Q: What does PBEsol+D3 give for an ultrathin sheet of GaS?
A: The calculated smallest direct gap is 2.833 eV.

Task: estimate the rev-vdW-DF2 result for CdZnTe2 (P3m1) (-1% uniaxial strain along [11-20]).
Answer: calculated smallest direct gap 0.426 eV

Q: What does GLLB-SC give for AlN (uniaxially strained by +1% along [0001])?
A: The calculated smallest direct gap is 6.294 eV.
As measured, unstrained AlN (wurtzite, P63mc) has a band gap of 5.9 eV (300 K).

Q: What does DFT-HSE06 give for In2Ga2As3P (P3m1)?
A: The calculated smallest direct gap is 0.916 eV.

Task: estimate the DFT-PBEsol result for wurtzite AlAs (P63mc).
Answer: calculated smallest direct gap 1.618 eV
Measurements on AlAs (zincblende, F-43m) find a smallest direct gap of 3.14 eV (300 K, transmission).

Q: What does HSE06@PBE give for AgLi3H8N4 (I-4)?
A: The calculated smallest direct gap is 3.556 eV.

Q: What does r2SCAN+rVV10 give for Sn3PtSe8 (P-3m1) (+1.6% biaxial strain in the (0001) plane, other dimensions held) (remark: doubtful: the gap is so narrow that the bands may be crossed or inverted)?
A: The calculated smallest direct gap is 1.081 eV.

Task: estimate the vdW-DF2 result for Ruddlesden–Popper Li2SrNb2O7 (Cmcm) (under biaxial strain of +0.75% in the (001) plane).
Answer: calculated smallest direct gap 1.750 eV

Q: What does HSE06@PBE give for ordered Ba0.25Ca0.75O (C2/m) (under biaxial strain of -2.25% in the (010) plane)?
A: The calculated smallest direct gap is 4.752 eV.

Q: What does AM05 give for Cd3ZnSeTe3 (R3m)?
A: The calculated smallest direct gap is 0.532 eV.

Q: What does DFT (LDA) give for Cs3TaO8 (I-42m) (+3% biaxial strain in the (110) plane)?
A: The calculated smallest direct gap is 3.446 eV.

Task: estimate the LAK result for BaSrZr2O6 (Pmm2) (under biaxial strain of +1.5% in the (001) plane).
Answer: calculated smallest direct gap 4.123 eV

Task: estimate the HSE06@PBE result for Zn2As3I (C2/c) (cell parameters taken from Hg2As3I).
Answer: calculated smallest direct gap 1.596 eV

Task: estimate the DFT-PBE result for ordered Ga0.5Sc0.5N (R3m).
Answer: calculated smallest direct gap 2.179 eV

Task: estimate the DFT-r2SCAN result for ScTaO4 (Cmc21) (at p = 3 GPa).
Answer: calculated smallest direct gap 4.187 eV

Q: What does DFT-HSE06 give for ScB3N4 (Imm2) (at p = 3 GPa)?
A: The calculated smallest direct gap is 3.132 eV.

Q: What does HSEsol give for ordered In0.5Al0.5N (Cm)?
A: The calculated smallest direct gap is 2.149 eV.
Measurements on In0.5Al0.5N (alloy, wurtzite, P63mc) find an optical gap of 2.56 eV (film, sputtered on sapphire, degenerate n-type 10^20-10^21 cm-3, Burstein-Moss shifted).

Task: estimate the HSE06@PBE result for Ga8PAs6Sb (Pmm2) ((001) plane strained biaxially by +2%, remaining dimensions unchanged).
Answer: calculated smallest direct gap 0.767 eV

Task: estimate the PBE0@PBE result for ordered Mg0.25Zn0.75O (I-42m) (under biaxial strain of +2.4% in the (001) plane).
Answer: calculated smallest direct gap 3.720 eV
Measurements on Mg0.25Zn0.75O (alloy, wurtzite, P63mc) find a band gap of 3.8 eV (film, 300 K, optical absorption).

Task: estimate the GW (G0W0 from PBE) result for WO3 (Pm-3m) (under biaxial strain of +0.5% in the (001) plane).
Answer: calculated smallest direct gap 2.178 eV
As measured, unstrained WO3 (P21/c) has a smallest direct gap of 3.5 eV (direct optical gap, photoelectrochemical).

Task: estimate the PBEsol+U result for Ag3AuCl4 (P-43m).
Answer: calculated smallest direct gap 0.505 eV

Task: estimate the GW (G0W0 from PBE) result for SnWO5 (Pm) (under biaxial strain of +2.25% in the (010) plane).
Answer: calculated smallest direct gap 3.034 eV

Task: estimate the HSE06@PBE result for CSe2 (Ima2).
Answer: calculated smallest direct gap 2.209 eV

Task: estimate the DFT (LDA) result for PbCu2O2 (I41/amd).
Answer: calculated smallest direct gap 1.010 eV
When PbCu2O2 (C2/c) is measured, the band gap is 1.7 eV (powder, optical measurement).